First-principles data

According to r²SCAN, from the optical spectrum, Sr2Ca2Pd (P4/mmm) has a conduction-electron plasma energy of 3.26 eV.
According to r²SCAN+rVV10, potassium palladium phosphide (K2PdP2) (P2_1/m, #11) (spin-restricted) has a cell volume per atom of 25.2 Å3/atom. As measured, K2PdP2 (Cmcm) has a volume of 26.05 Å³/atom (diffraction).
At the r²SCAN, of the electrons alone, at long wavelengths level, NaBaP (P63/mmc) shows a birefringence of 0.136 and a refractive index of 2.755.
At the HSE level, HgMoO4 (C2/c) shows a theoretical bandgap of 3.80 eV.
At the an independent-particle absorption spectrum (r²SCAN+rVV10, shifted to HSE06's gap) level, Ca4YO4N (I4/mmm) shows a birefringence Δn at 589 nm of 0.246, a refractive index at a wavelength of 589 nm of 2.21 and a theoretical blueshift of the optical absorption onset from the electronic band gap of 0.00 eV.
According to r²SCAN, the Zr-Nb-Rh compound ZrNbRh6 (P6_3/mmc, #194) has a cell volume per atom of 14.8 Å3/atom.
According to r²SCAN+rVV10, Sb2Te (P-3m1, #164) has a magnetization M of 0.00 Bohr magnetons per atom.
At the r²SCAN level, Rb2Th2P3F (R-3m, #166) shows a ΔE_f of -1.73 eV/atom.
At the r²SCAN+rVV10 level, bismuth bromide (BiBr3) (R-3, #148) shows a ΔE_f of -0.82 eV/atom. Measurements on BiBr3 (P21/c) find a formation enthalpy of -66 kcal/mol (298 K).
At the PBEsol, for the best-conducting or the mean polarisation level, the Ca-Sn compound CaSn (P4/mmm, #123) (wavelength: 555, thickness: 10) shows a lowest plasmon excitation energy (polarization-averaged or polarized along the best-conducting direction) of 11.92 eV.
According to r²SCAN+rVV10, Sr5In4N2 (Immm) has a transport spin polarisation P_t (negative for minority spin) of 0.0 %, a r.m.s. velocity on the Fermi surface of 6.76 10⁵ m/s, an ω_p,min over all directions of 0.33 eV, a bulk resistivity times mean free path, ρ_0λ of 32.6 10⁻¹⁶ Ω m², a ρλ along the best axis of 16.8 10⁻¹⁶ Ω m² and a highest Drude plasma frequency along any direction of 4.96 eV.
At the r²SCAN level, cesium copper oxide (CsCuO2) (Immm, #71) shows a r2SCAN high-frequency relative permittivity of 3.71.
According to r²SCAN+rVV10, MgAl3Te4I (P-3m1, #164) has a density of 4.32 g/cm3, an energy above the convex hull of competing phases of 18 meV/atom and a cohesion energy of 3.37 eV/atom.
According to r²SCAN, the Ra-Au compound RaAu (P6_3/mmc, #194) has a cohesion energy of 3.05 eV/atom and an electronic density of states at the Fermi level N(E_F) of 0.853 per eV per atom.
At the GGA-PBE level, the Ba-In compound BaIn (Pm-3m, #221) shows a ΔE_f of -0.41 eV/atom.
At the r²SCAN+rVV10 level, rock-salt ScAs shows a density of 4.90 g/cm3, an energy above the convex hull of competing phases of -405 meV/atom, a cohesion energy of 5.25 eV/atom and an electronic density of states at the Fermi level N(E_F) of 0.11 per eV per atom. In experiments on ScAs (Fm-3m), the cohesive energy is 945 kJ/mol (heats of formation).